{"compound": "Zn2V2O7 (zinc vanadium oxide)", "space_group": "Fd-3m", "experiment": "Zn2V2O7 (C2/c): bulk modulus = 58 GPa (powder, synchrotron XRD under pressure)", "method": "r²SCAN", "bulk elastic modulus [GPa]": 192}
{"compound": "ZrSi2O6", "space_group": "C2/c", "method": "r²SCAN", "mean atomic volume [Å³ per atom]": 12.8}
{"compound": "ScInS2", "space_group": "P63/mmc", "method": "HSE06", "calculated minimum direct band gap [eV]": 2.21, "calculated band gap including spin-orbit coupling [eV]": 0.90}
{"compound": "Mg2CaBaP2F2 (102)", "space_group": "P4/nmm", "method": "r²SCAN", "surface energy per unit area [J/m²]": 0.75}